Calculated properties

## Br1 P1 Sr2 [R-3m, no. 166]
r2SCAN+rVV10 results
magnetic moment per atom: 0.00 μ_B/atom

## LaMnSi2 [Cmcm]
r²SCAN results
magnetic moment per atom: 0.00 μ_B/atom
measured: saturation moment per atom = 0.45 μB (powder, 4.2 K, magnetisation extrapolated to infinite field)

## La1 Rh5 Si2 [I4/mmm, no. 139]
r²SCAN results
magnetic moment per atom: 0.00 μ_B/atom

## Ag2SiS3 [Cmc21]
r²SCAN results
magnetic moment per atom: 0.00 μ_B/atom